DFT-PBEsol gives hexagonal Li₃Sc₃Ge₂As [No. 189] a magnetization M of 0.00 μ_B/atom.

r2SCAN+D4 gives β-ZnMoO₄ an atomic volume of 10.8 Å^3/atom. Experimentally, ZnMoO4 (P-1) has a volume of 14.27 Å³/atom (diffraction).

DFT-r2SCAN predicts that monoclinic lithium neptunium oxide Li₅NpO₆ [No. 12] has a formation energy from the elements of -2.46 eV/atom.

DFT-HSE06 predicts that beta-VO(PO₄) has a calculated minimum direct band gap of 3.48 eV and a theoretical density of 3.05 g cm⁻³.

r2SCAN+rVV10 predicts that monoclinic thallium telluride Tl₂Te₃ [No. 15] has a theoretical density of 7.88 g cm⁻³, an energy relative to the most stable decomposition products of -3 meV per atom and an E_coh per atom of 2.67 eV/atom. Measurements on Tl2Te3 (monoclinic, Cc) find a density of 7.988 g/cm³ (X-ray density, X-ray diffraction).

harmonic phonons (r2SCAN+U, with PBEsol+U's Born charges) gives spinel ZnFe₂O₄ [No. 227] a softest zone-centre optic mode frequency (r²SCAN+U, negative when imaginary) of 124 1/cm, a highest Γ-point phonon frequency without LO-TO splitting (r2SCAN+U) of 663 1/cm, a minimum phonon frequency over cell-doubling q-points calculated with r2SCAN+U (negative values indicate imaginary modes) of 92 1/cm, a largest imaginary phonon frequency (r2SCAN+U, reported as negative, 0 if none) of 0 1/cm, a phonon ω_max (r2SCAN+U) of 663 1/cm and an average phonon frequency (r2SCAN+U) of 350 1/cm. Experimentally, ZnFe2O4 (Fd-3m) has a highest zone-centre phonon of 647 cm⁻¹ (spinel, 300 K, Raman spectroscopy).

PET-OMAD, anharmonic (SCPH) (on a structure that the potential relaxed and DFT didn't) predicts that AgCaBr3 [P-6c2] (temperature: 300) has a lowest static phonon frequency in the supercell at 300 K (SCPH, machine-learned potential) of -7 1/cm, a lowest cell-doubling ω_static (SCPH, 300 K, MLIP) of -7 1/cm, an anharmonicity measure σ^A at 300 K (SCPH, MLIP) of 0.44 and a MLIP-based SCPH lattice vibrational free energy at 300 K of -70.1 meV per atom.

DFT-PBEsol gives half-Heusler MgPdSb [F-43m] an atomic volume of 20.5 Å^3/atom.